DFT results

Task: estimate the LDA result for NbMoAs2 (100) (Imm2, #44) (8.3 Å thin film).
Answer: N(E) within ~0.2 eV of EF 0.839 states/eV per atom

Q: What does PET-OMAD-S (machine-learned potential) give for In4AlAs4Sb (I-4)?
A: The arithmetic mean of the Voigt and Reuss shear moduli is 24.82 GPa, the E_VRH is 64.36 GPa, the C11 is 79.85 GPa, the C12 is 35.82 GPa, the C13 is 42.25 GPa and the C33 is 74.18 GPa.

Task: estimate the PBE+D3(BJ) result for ordered AlAs0.75P0.25 (P-43m, #215).
Answer: atomic volume 22.1 Å^3/atom

Q: What does PW91 give for the (11-20) surface of WC-type ZrS (P-6m2) (8.6 Å film) (remark: doubtful: it includes the strain energy of another functional's geometry)?
A: The surface energy σ is 1.78 J/m².

Q: What does PBEsol give for an As dopant on a Te site (As_Te) in alpha-GeTe (R3m, #160) (1-in-16 doping, with +1.6% equibiaxial strain parallel to (0001))?
A: The length of lattice vector a is 4.230 Å, the lattice constant c is 10.14 Å, the mean distance between the dopant and its 6 nearest neighbours is 2.808 Å and the ΔV_atom/V_atom is -1.929 %.

Q: What does rVV10 give for As substituting for Si in Ge9Si (R3m) (1 in 4)?
A: The computed gap between the highest occupied and lowest unoccupied levels is 0.000 eV.

Task: estimate the r2SCAN result for a 2D slab of TaAsBr (R3m, #160) (4-layer stack) (remark: doubtful).
Answer: E_vac − EF 3.99 eV

Task: estimate the r2SCAN result for Ag4SeSO8 (F222, #22).
Answer: theoretical density 5.596 g/cm3, nearest-neighbor distance averaged over all atoms 1.798 Å, length of lattice vector a 5.690 Å, lattice constant b 11.02 Å, lattice constant c 12.69 Å and average distance from S to its 4 nearest neighbors 1.486 Å

Task: estimate the PBEsol result for Zn3STe2 (010) (Cm, #8) (6.3 Å thin film) (remark: doubtful: it includes the strain energy of another functional's geometry).
Answer: surface energy σ 0.36 J/m²

Task: estimate the PBEsol result for a neutral vacancy on the N sublattice (V_N) (site 3 of 4) in GeSi2N4 (Cc, #9) (28-atom supercell, referenced to the pure elements) (remark: doubtful).
Answer: E_form 5.09 eV

Q: What does PBEsol give for Co substituting for Ni in NiSi2 (Fm-3m) (12.5% Co)?
A: The length of lattice vector a is 5.371 Å, the mean distance between the dopant and its 8 nearest neighbours is 2.298 Å and the ΔV_atom/V_atom is -1.117 %.

Task: estimate the PET-OMat-S (machine-learned potential) result for TaVO5 (P2/m).
Answer: atomic volume 13.3 Å^3/atom
Experiment gives TaVO5 (Pnma) a volume of 16.19 Å³/atom (diffraction).

Q: What does LDA give for KMnFeAs2 (110) (Cmme, #67) (9.7 Å thin film)?
A: The net magnetization is 0.65 μB per atom.

Task: estimate the PET-OMat-S (machine-learned potential) result for a neutral vacancy on the B sublattice (V_B) in AlB2-type MnB2 (P6/mmm, #191) (supercell size: 24 atoms, chemical potential limit: B-rich).
Answer: E_form 0.40 eV

Q: What does HSE06@PBE give for Ga2S3 (11-20) (R-3c, #167) (12.4 Å thin film)?
A: The computed Eg (direct) is 2.113 eV.
Experimentally, bulk Ga2S3 (Cc) has a band gap of 3.2 eV.

Q: What does r2SCAN give for a neutral Si vacancy (site 2 of 2) in HfTi7Si8 (Fmmm) (32-atom cell, from the pure elements) (remark: doubtful)?
A: The E_form is 1.84 eV.

Task: estimate the PBE result for ordered SrZr0.5Ti0.5O3 (100) (I4/m, #87) (11.4 Å thin film).
Answer: computed band-gap energy 2.97 eV

Q: What does PBE give for the (010) surface of SrCaPt2Cd (Imm2) (11.7 Å film) (remark: doubtful: it includes the strain energy of another functional's geometry)?
A: The surface energy σ is 0.82 J/m².

Task: estimate the PBE+D3(BJ) result for a 2D slab of NbW3S8 (Cm, #8) (2-layer stack).
Answer: E_vac − EF 5.75 eV

Q: What does PBEsol give for ZnCuAl4O8 (F-43m, #216)?
A: The largest local magnetic moment (spin contribution) is 0.606 μ_B and the ΔH_mix relative to CuAl2O4 (I41/amd) and ZnAl2O4 (I41/amd) is 2.529 meV atom⁻¹.

Task: estimate the r2SCAN result for a neutral vacancy on the Zr sublattice (V_Zr) in Mg2Zr3O8 (P6_3mc, #186) (26 atoms per supercell).
Answer: net spin magnetic moment per cell 4 μ_B and largest local magnetic moment (spin contribution) 0.676 μ_B

Task: estimate the PBEsol result for CaPd2Si2 (100) (I4/mmm, #139) (4.2 Å thin film).
Answer: E_vac − EF 4.09 eV

Q: What does LDA give for the (111) surface of Ag (Fm-3m) (7.2 Å film) (remark: doubtful: it includes the strain energy of another functional's geometry)?
A: The surface energy σ is 1.19 J/m².
Experiment gives Ag (Fm-3m) a mean surface energy of 1.14 J/m².

Q: What does PBEsol give for an Al dopant on a Si site (Al_Si) (next to 6 Ni, 1 Pt and 6 Si) in PtNi3Si4 (R3, #146) (doped with 25% aluminum)?
A: The N(E) within ~0.4 eV of EF is 0.290 states/eV per atom.

Task: estimate the HSE06@PBE result for neutral Cd on the Zn site (Cd_Zn) (site 1 of 2) in ordered Mg0.2Cd0.4Zn0.4S (Cm, #8) (30 atoms per supercell).
Answer: computed largest gap near EF 2.666 eV and computed gap between the highest occupied and lowest unoccupied levels 2.666 eV

Q: What does PBE+D3(BJ) give for ordered TaMoS2.5Se1.5 (Pm, #6)?
A: The formation energy is -0.94 eV/atom.

Task: estimate the LDA result for a 2D slab of GaS (R3m, #160) (1L).
Answer: formation energy -0.70 eV/atom

Task: estimate the PBEsol result for SbPbAsO6 (11-20) (P312, #149) (10.4 Å thin film).
Answer: electron affinity (EA) 4.57 eV

Q: What does PBE give for BaCa2PbO (P4/mmm, #123)?
A: The theoretical density is 5.355 g/cm3, the nearest-neighbor distance averaged over all atoms is 2.762 Å, the length of lattice vector a is 5.036 Å, the lattice constant c is 5.388 Å, the average distance from Ba to its 2 nearest neighbors is 2.694 Å and the average distance from Ca to its 2 nearest neighbors is 2.518 Å.

Task: estimate the r²SCAN+rVV10 result for a neutral vacancy on the Zn sublattice (V_Zn) in Zn2SiO4 phase II (28-atom supercell, referenced to the pure elements).
Answer: E_form 7.26 eV

Task: estimate the r2SCAN result for Hf2N2O (C2/c).
Answer: atomic volume 12.4 Å^3/atom

Q: What does r2SCAN give for zinc blende Si0.5Ge0.5?
A: The arithmetic mean of the Voigt and Reuss shear moduli is 63.86 GPa, the E_VRH is 153.0 GPa, the C11 is 148.8 GPa, the C12 is 52.05 GPa, the C44 is 76.89 GPa and the Poisson's ratio (Voigt–Reuss–Hill average) is 0.198.